| formula | symmetry | system | method | remark | result | experimental value |
|---|---|---|---|---|---|---|
| cubic TlBiF₆ | Fm3̄m | +1.2% uniaxial strain parallel to [001] | DFT-HSE06 | - | volume 21.8 Å3/atom | - |
| ZrFeSi | P4/nmm | - | DFT-PBEsol | - | elastic stiffness c33 259.3 GPa; elastic stiffness c44 75.62 GPa; polycrystalline Poisson's ratio ν (Hill average) 0.271; polycrystalline longitudinal sound velocity 6.503 km/s; polycrystalline shear wave velocity 3.646 km/s; θD from elastic constants 490.6 K | - |
| rhombohedral Ga₂Sc₂YN₅ | R3m | - | LAK | - | E_f -1.20 eV per atom | - |
| tetragonal Cu₅AgNb₂Ti₂ | P4mm | - | r2SCAN+rVV10 | - | average DOS within approximately ±0.2 eV of the Fermi level 0.627 states/eV per atom; spin polarization around the Fermi energy 2.77 %; highest spin magnetic moment among all atomic sites 0.340 Bohr magnetons | - |
| monoclinic AuCu₅Mg₈Ge₂ | C2/m | - | DFT-r2SCAN | - | volume 16.2 Å3/atom | - |
| hexagonal PbFe | P6/mmm | 120-degree spin ordering | DFT-PBEsol | - | magnetization M 0.00 Bohr magnetons per atom | - |
| Pd3S | Cmcm | +1.5% uniaxial strain along [100] | DFT-r2SCAN | - | volume 15.8 Å3/atom | - |
| C12H4I4O2S4 | P-1 | at 4.5 GPa | r2SCAN+D3(BJ) | without LO-TO splitting | highest Γ-point phonon frequency 3260 cm⁻¹ | - |
| hexagonal Ti | P6/mmm | - | DFT (LDA) | - | average DOS within approximately ±0.2 eV of the Fermi level 1.039 states/eV per atom; mean carrier speed at the Fermi energy 2.399 10⁵ m/s; polycrystalline shear modulus in the Voigt-Reuss-Hill approximation 60.19 GPa; E_Hill 155.9 GPa; elastic stiffness c11 206.8 GPa; elastic stiffness c12 97.95 GPa | shear modulus 60 GPa (polycrystal, resonant ultrasound), Young's modulus 152 GPa (polycrystal, resonant ultrasound), C11 178.9 GPa (300 K, measured polycrystal stiffness), C12 90.2 GPa (300 K, measured polycrystal stiffness) |
| monoclinic PbF₄ | C2/c | - | HSE06+D3 | - | electron effective mass 0.39 m_e | - |
| rhombohedral AuPd₂Nb | R3̄m | - | DFT-r2SCAN | - | B0 169 GPa | - |
| urea phase IV (CH₄N₂O) | - | pressure: 0.5 GPa | rVV10 | - | wavenumber of the lowest-lying optical phonon at the Brillouin zone centre (negative if imaginary) 103.6 cm⁻¹ | - |